Calculated properties

We ran PBEsol on HfAs2 (P4/nmm, no. 129) and found that its density of states within about 0.2 eV of the Fermi level is 0.304 states/eV per atom.

Measurements on unstrained BaSbO3 (breathing-distorted cubic perovskite, Fm-3m) find a smallest direct gap of 2.54 eV (powder, 300 K, diffuse reflectance spectroscopy). When BaSbO3 (R-3, no. 148) (-1.5% biaxial strain parallel to (11-20)) is calculated with evGW@r²SCAN, the theoretical band gap is 1.89 eV.

When Hf4AuZnN2 (P-6m2, no. 187) is calculated with PET-MAD-S 1.6 (machine-learned potential), the energy of formation is -1.10 eV per atom.

When Ag2HfP2 (P-3m1) is calculated with BEEF-vdW, the energy of formation is -0.33 eV per atom.

When La2AgIn3 (P3m1) is calculated with PBEsol, the bulk modulus is 61 GPa.

We ran r²SCAN on Y2H2SeS3 (Pm, no. 6) and found that its theoretical band gap is 2.34 eV.

We ran LDA on VGaF6 (R-3) (+2.25% biaxial strain in the (0001) plane, other dimensions held) (remark: doubtful: it relaxed to a cell whose proportions differ from the given one's by over 8%) and found that its largest spin moment on one atom is 1.803 μB, its energy relative to the unstrained cell is 4.267 meV/atom and its mean in-plane stress, positive in tension is 2.589 GPa.

When AlPSiS (P3m1, no. 156) is calculated with MACE-MPA-0+D3(BJ) (machine-learned potential), the bulk modulus is 48 GPa.